Eu2PBr (R-3m): calculated and measured properties

### Lattice constant a
| source | value | notes |
|---|---|---|
| GGA-PBEsol | 4.195 Å | calculated |
| experiment | 4.385 Å | diffraction |

### Volume
| source | value | notes |
|---|---|---|
| PET-OMat-S (machine-learned potential) | 29.43 Å³/atom | calculated |
| GGA-PBEsol | 26.54 Å³/atom | calculated |
| r²SCAN | 28.79 Å³/atom | calculated |
| MACE-MPA-0 (machine-learned potential) | 29.57 Å³/atom | calculated |
| r2SCAN+rVV10 | 28.32 Å³/atom | calculated |
| SevenNet-0 (machine-learned potential) | 29.6 Å³/atom | calculated |
| experiment | 30.39 Å³/atom | diffraction |

### Lattice constant c
| source | value | notes |
|---|---|---|
| GGA-PBEsol | 20.91 Å | calculated |
| experiment | 21.9 Å | anti-NaFeO2 type |